First-principles data

Ba2Sc2O5 (Pbam), at a pressure of 2 GPa / HSE / volume 15 Å3/atom
C10H6S2 (P-1) / HSE06+D3 / theoretical bandgap 3.3 eV
Al7P2As3Sb2 (Cm) / PET-OMat-S (machine-learned potential) / isotropic shear modulus μ (Hill approximation) 37.57 GPa / VRH Young's modulus 94.28 GPa / Poisson's ratio (Voigt–Reuss–Hill average) 0.255 / H_V (empirical estimate) 5.673 GPa / longitudinal sound speed in the polycrystalline material 5.718 km s⁻¹ / polycrystalline transverse sound velocity 3.281 km s⁻¹
BiSb3Te6 (C2/m), ordered C2/m structure with 47% unlike-atom pairs / GGA-PBEsol / ΔH_f 0.0 eV per atom
BaLiBi (P63/mmc), under +5.4% shear between [0001] and [1-100] / GW (G0W0 from HSE06) / theoretical direct gap E_g,dir 1.321 eV
CaIrO3-type MgGeO3 / GGA-PBEsol / orientationally averaged effective hole mass (harmonic average) 1.690 m_e
Na2ThAs2 (P-3m1) / GGA-PBEsol / static k value 22
Ni3Au2Ga2 (R-3m) / BEEF-vdW / theoretical bandgap 0.0 eV
Pb2SnTiO6 (P4mm) / SevenNet-l3i5 (machine-learned potential) / lowest zone-centre optic mode frequency (negative when imaginary) 41.40 cm^-1
Hf3Nb2O10 (R-3m) / GGA-PBEsol / ΔH_f -3.1 eV per atom
C22H18N4O6S2 (P21/c), uniaxial [100] strain of +1.5%, laterally clamped / LDA (remark: doubtful) / electron band mass 5.28 m_e
Ag5Cu3 (Amm2), +1.6% uniaxial strain along [010] / r²SCAN / lattice parameter along the a axis 2.868 angstrom / cell parameter along the b axis 5.865 angstrom / unit-cell parameter c 14.47 angstrom / density ρ 9.961 g/cm3 / ⟨d_NN⟩ 2.622 angstrom / shortest Ag–neighbor distance in the first coordination shell 2.645 angstrom
NiSi2P3 (Cc) / r²SCAN / ΔH_f -0.3 eV per atom
Hf6P3Se4S2 (C2/m) / r2SCAN+D3(BJ) / volume 21 Å3/atom
Ti3PbO (Pm-3m) / PBEsol+DMFT / maximum PM-phase persistent d-shell moment 0.556 μ_B / largest instantaneous d-shell magnetic moment 1.706 μ_B / quasi-particle mass in units of the bare band mass 1.627
SnGeSTe (Pm), +1.5% uniaxial strain along [010] / rev-vdW-DF2 (remark: doubtful) / electron band mass 0.25 m_e
Be5Fe (F-43m), uniaxial [001] strain of +3%, laterally clamped / LDA / magnetization M 0.2 μB/atom
FePd3B4 (Pmm2) / TM / density of states within about 0.2 eV of the Fermi energy 0.330 states/eV per atom / DOS spin polarization near E_F -26.26 % / largest local magnetic moment (spin contribution) 1.547 μ_B
V2MoO8 (Cmm2), +0.75% uniaxial strain along [100] / TASK / electron band mass 1.00 m_e
WRu3 (Imm2) / SCAN / density of states within about 0.2 eV of the Fermi energy 0.771 states/eV per atom / mean Fermi speed 4.982 10⁵ m/s
Ga3Al2N4Sb (Cm), (001) plane strained biaxially by +1% / r²SCAN / density of states within about 0.2 eV of the Fermi energy 0.174 states/eV per atom
PtMn (P4/mmm), uniaxial [100] strain of +2.25%, laterally clamped / HSE / elastic strain energy 6.028 meV per atom / uniaxial stress (tension positive) 5.354 GPa
VF3 (C2/m) / LDA / largest local magnetic moment (spin contribution) 2.036 μ_B
Mn2Fe5Pt (Imm2) / GGA-PBEsol (remark: not the ground state) / volume 11 Å3/atom
Ni3GeSe4 (Fmm2) / vdW-DF2 / density of states within about 0.4 eV of the Fermi energy 0.778 states/eV per atom
FePd2Ga (P4/mmm) / LDA / lowest zone-centre optic mode frequency (negative when imaginary) 88.19 cm^-1
AgAu2InSb2 (P-4m2) / GGA-PBEsol / ΔH_f -0.1 eV per atom
Sr2Nb2O7 (Cmc21), -0.8% [001] uniaxial strain / r²SCAN / volume 14 Å3/atom [experiment: unstrained Sr2Nb2O7 (Cmc21): volume = 13.58 Å³/atom (diffraction)]
Fe2ZnSi (P4/mmm) / TM / theoretical bandgap 0.0 eV
InGa4N5 (Cm), at a pressure of 1.5 GPa / r²SCAN / volume 12 Å3/atom
CrAlF6 (P4/mmm), spiral magnetic structure, 120° turn angle / GGA-PBEsol / largest local magnetic moment (spin contribution) 2.276 μ_B / magnetic energy difference ΔE vs. the FM-start calculation -43.89 meV per Cr atom
Sn3S4Te2 (P3m1) / HSEsol / theoretical bandgap 0.0 eV